Q: What does r2SCAN give for La₂S₂Se (Immm, no. 71)?
A: The static εr is 13.

Task: estimate the r2SCAN result for Cs₂HgClBr₃ (Immm, no. 71) (+1% biaxial strain in the (100) plane, other dimensions held).
Answer: static εr 11

Q: What does PBEsol give for LiCuGa₂Se₄ (I4̄, no. 82) (remark: doubtful)?
A: The static εr is 11.

Task: estimate the PBEsol result for Rb₂NaRhBr₆ (P3̄m1, no. 164).
Answer: static εr 7

Q: What does PBEsol give for BaMg₃Te₄ (P6₃/mmc, no. 194)?
A: The static εr is 21.

Task: estimate the PBEsol result for Na₂InSbI₃Br₃ (P1, no. 1) (remark: doubtful).
Answer: static εr 21

When unstrained CaO (NaCl type, Fm-3m) is measured, the static permittivity is 11.8.
Task: estimate the r2SCAN result for rock-salt CaO (Fm-3m) (-1.6% biaxial strain in the (111) plane).
Answer: static εr 13

Task: estimate the PBEsol result for SrTiF₆ (R3̄m, no. 166) (-0.75% biaxial strain in the (0001) plane).
Answer: static εr 20

When MgSiO3 (phase not stated) is measured, the static permittivity is 6 (ceramic, at 1 MHz).
Task: estimate the r2SCAN+D3(BJ)-ATM result for bridgmanite (MgSiO3) (Pnma).
Answer: static εr 16

Task: estimate the PBEsol result for ordered Ge₀.₂₅Sn₀.₅Si₀.₂₅O₂ (Cmm2, no. 35).
Answer: static εr 14

Task: estimate the PBEsol result for Sr₂LaBiO₆ (R3̄, no. 148).
Answer: static εr 21

Task: estimate the r2SCAN+D3(BJ) result for Li2MgI4 (Cmmm).
Answer: static εr 10

Task: estimate the r2SCAN result for ordered Cs₀.₅Rb₀.₅Br (P6̄m2, no. 187).
Answer: static εr 5

Q: What does PBEsol give for SrAl₂Te₂Se₂ (Pnc2, no. 30)?
A: The static εr is 11.

Q: What does r2SCAN give for Li₃MoO₃F₃ (R3, no. 146) (at 6 GPa)?
A: The static εr is 8.

Q: What does r2SCAN give for Be₂ZnSe₃ (Cc, no. 9) (+3.6% biaxial strain in the (001) plane, other dimensions held)?
A: The static εr is 9.

Task: estimate the PBEsol result for SrCaHgF₆ (Imm2, no. 44).
Answer: static εr 9

Q: What does PBEsol+D3(BJ)-ATM give for BeCdO₂ (I4̄2d, no. 122)?
A: The static εr is 12.

Q: What does r2SCAN give for MgAg₂TiS₄ (I4̄, no. 82)?
A: The static εr is 10.

Q: What does PBEsol give for KLi2P (R-3m) (remark: doubtful)?
A: The static εr is 13.

As measured, Ba2ScSbO6 (tetragonal) has a static permittivity of 24.3 (at 1 MHz).
Task: estimate the r2SCAN+D3(BJ) result for double perovskite Ba₂ScSbO₆.
Answer: static εr 19

Q: What does r2SCAN give for CsClF₆ (R3̄, no. 148) (-1.6% biaxial strain in the (0001) plane)?
A: The static εr is 8.

Q: What does PBEsol give for Sb₃GaS₃Se₃ (R3, no. 146) (remark: doubtful)?
A: The static εr is 48.

Task: estimate the r2SCAN result for ordered Ga₀.₂₅Al₀.₇₅P₀.₇₅Sb₀.₂₅ (Pmm2, no. 25) (remark: doubtful).
Answer: static εr 11

Task: estimate the r2SCAN+D3(BJ) result for scheelite-type ScVO4 (I41/a) (+1.5% biaxial strain in the (001) plane).
Answer: static εr 23

Task: estimate the PBEsol result for SrCa₂Cd₃Se₆ (C2, no. 5).
Answer: static εr 33

Task: estimate the r2SCAN result for CdMg3S4 (R-3m).
Answer: static εr 17

Task: estimate the PBEsol result for SrPbCl₄ (R3̄m, no. 166) (1 + 1 superlattice).
Answer: static εr 17

Task: estimate the PBEsol result for TlInCl₃ (R3, no. 146).
Answer: static εr 14

Q: What does r2SCAN give for KRbH2F4 (I422) (at 2 GPa)?
A: The static εr is 6.

Q: What does PBEsol give for Ca2MgSe3 (P-3m1)?
A: The static εr is 14.

Experiment gives unstrained BiVO4 (C2/c) a static permittivity of 68 (polycrystal, microwave measurement at 5 GHz).
Q: What does r2SCAN give for tetragonal scheelite BiVO₄ (I4₁/a, no. 88) (+1% uniaxial strain along [001])?
A: The static εr is 84.